First-principles data

With r2SCAN+D3(BJ)-ATM, we obtain for Ba4N2HCl [R-3m] (on the lattice of Sr4N2HCl) (remark: without LO-TO splitting) a highest zone-center phonon frequency of 958 cm-1.

With optB88-vdW, we obtain for CdSnN2 [I-42d] (remark: without LO-TO splitting) a highest zone-center phonon frequency of 595 cm-1.

Calculations on rhombohedral Cd5SSe4 [R3m] with PET-OMat-S (machine-learned potential) (remark: without LO-TO splitting) yield a highest zone-center phonon frequency of 258 cm-1.

With GFN1-xTB (tight binding), we obtain for tetragonal GaAl2PAs2 [I-4m2] (remark: without LO-TO splitting) a highest zone-center phonon frequency of 390 cm-1.

With HSE06 hybrid DFT, we obtain for tetragonal Ti3Ir2Pt [P4/mmm] (under biaxial strain of -1.2% in the (001) plane) (remark: without LO-TO splitting) a highest zone-center phonon frequency of 312 cm-1.

Calculations on orthorhombic Hf2SeS [Imma] with BEEF-vdW (remark: without LO-TO splitting) yield a highest zone-center phonon frequency of 298 cm-1.

Calculations on rhombohedral NaGdSe2 [R-3m] (under biaxial strain of -2.4% in the (0001) plane) with HSE06 hybrid DFT (remark: without LO-TO splitting) yield a highest zone-center phonon frequency of 195 cm-1.

With r2SCAN meta-GGA, we obtain for orthorhombic InGaAlN3 [Cmc21] (remark: without LO-TO splitting) a highest zone-center phonon frequency of 740 cm-1.

Calculations on tetragonal BaRhIrSi2 [I-4m2] with GGA-PBEsol (remark: without LO-TO splitting) yield a highest zone-center phonon frequency of 372 cm-1.

With GGA-PBEsol, we obtain for rhombohedral NaSrTeI [R3m] (fixed NaCaTeI cell) (remark: without LO-TO splitting) a highest zone-center phonon frequency of 170 cm-1.

Calculations on AlB2-type ZrB2 [P6/mmm] (-0.5% biaxial strain in the (10-10) plane) with GGA-PBEsol (remark: without LO-TO splitting) yield a highest zone-center phonon frequency of 802 cm-1.

Calculations on L12 TaIr3 [Pm-3m] (under 2 GPa pressure) with HISS (remark: without LO-TO splitting) yield a highest zone-center phonon frequency of 201 cm-1.

With optPBE-vdW, we obtain for InGaSe2Te [Cm] (remark: without LO-TO splitting) a highest zone-center phonon frequency of 272 cm-1.

Calculations on monoclinic PbCdBr2I2 [C2/m] ([010], [001] shear strain component = +1.12%) with PET-OMat-S+D3(BJ) (machine-learned potential) (remark: without LO-TO splitting) yield a highest zone-center phonon frequency of 133 cm-1.

With N12, we obtain for hexagonal HfPd2 [P6/mmm] (remark: without LO-TO splitting) a highest zone-center phonon frequency of 219 cm-1.

With PET-OMat-S (machine-learned potential), we obtain for tetragonal YMn2Si2 [I4/mmm] (remark: without LO-TO splitting) a highest zone-center phonon frequency of 377 cm-1.

Calculations on cubic CsRbNaAlH6 [F-43m] (under biaxial strain of -0.5% in the (001) plane) with r2SCAN meta-GGA (remark: without LO-TO splitting) yield a highest zone-center phonon frequency of 1472 cm-1.

With MACE-MPA-0 (machine-learned potential), we obtain for orthorhombic Zr2SSeTe2 [Imm2] (remark: without LO-TO splitting) a highest zone-center phonon frequency of 240 cm-1.

With HSE12s, we obtain for cubic PdLiIn2 [Fm-3m] (remark: without LO-TO splitting) a highest zone-center phonon frequency of 320 cm-1.

With r2SCAN meta-GGA, we obtain for orthorhombic ScInSb2Te6 [Imm2] (remark: without LO-TO splitting) a highest zone-center phonon frequency of 214 cm-1.

Calculations on tetragonal HfMo2VC4 [P4/mmm] with GGA-PBEsol (remark: without LO-TO splitting) yield a highest zone-center phonon frequency of 737 cm-1.

Calculations on rhombohedral Mg2Pb3S5 [R-3m] with GGA-PBEsol (remark: without LO-TO splitting) yield a highest zone-center phonon frequency of 317 cm-1.

In experiments on unstrained Si (Fd-3m), the highest zone-centre phonon is 520 cm⁻¹ (Raman scattering). With modified Tersoff (force field), we obtain for Si [Ia-3] (+3% uniaxial strain along [001]) (remark: without LO-TO splitting) a highest zone-center phonon frequency of 524 cm-1.

With GGA-PBEsol, we obtain for hexagonal Hf2Ta3NbN6 [P-6m2] (remark: without LO-TO splitting) a highest zone-center phonon frequency of 658 cm-1.

Calculations on tetragonal LiCd2GaS4 [I-42m] (under biaxial strain of +1.5% in the (001) plane) with r2SCAN meta-GGA (remark: without LO-TO splitting) yield a highest zone-center phonon frequency of 339 cm-1.

Calculations on Mg3Pd2Cu [P4/mmm] with HSE06 hybrid DFT (remark: without LO-TO splitting) yield a highest zone-center phonon frequency of 283 cm-1.

Calculations on Mg2Co3Ga [R-3m] with r2SCAN meta-GGA (remark: without LO-TO splitting) yield a highest zone-center phonon frequency of 336 cm-1.

With MACE-MPA-0 (machine-learned potential), we obtain for RuAl2 [Fddd] (+0.5% biaxial strain in the (100) plane) (remark: without LO-TO splitting) a highest zone-center phonon frequency of 370 cm-1.

With GGA-PBEsol, we obtain for VCo3Al2 [P4/mmm] (on the lattice of ZrCo3Al2) (remark: without LO-TO splitting) a highest zone-center phonon frequency of 291 cm-1.

Experiment gives unstrained InSe (P-6m2) a highest zone-centre phonon of 226 cm⁻¹ (Raman scattering). Calculations on ε-InSe [P-6m2] (+1.6% uniaxial strain along [0001]) with PET-OMAD-S+D3(BJ) (machine-learned potential) (remark: without LO-TO splitting) yield a highest zone-center phonon frequency of 229 cm-1.

With HSE06 hybrid DFT, we obtain for tetragonal HfTiSi [I4/mmm] (remark: without LO-TO splitting) a highest zone-center phonon frequency of 356 cm-1.

As measured, unstrained CdSe (wurtzite, P63mc) has a zone-centre TO phonon of 169.1 cm⁻¹ (A1, Raman). Calculations on NaCl-type CdSe (under biaxial strain of -1% in the (001) plane) with HSE12 (remark: without LO-TO splitting) yield a highest zone-center phonon frequency of 100 cm-1.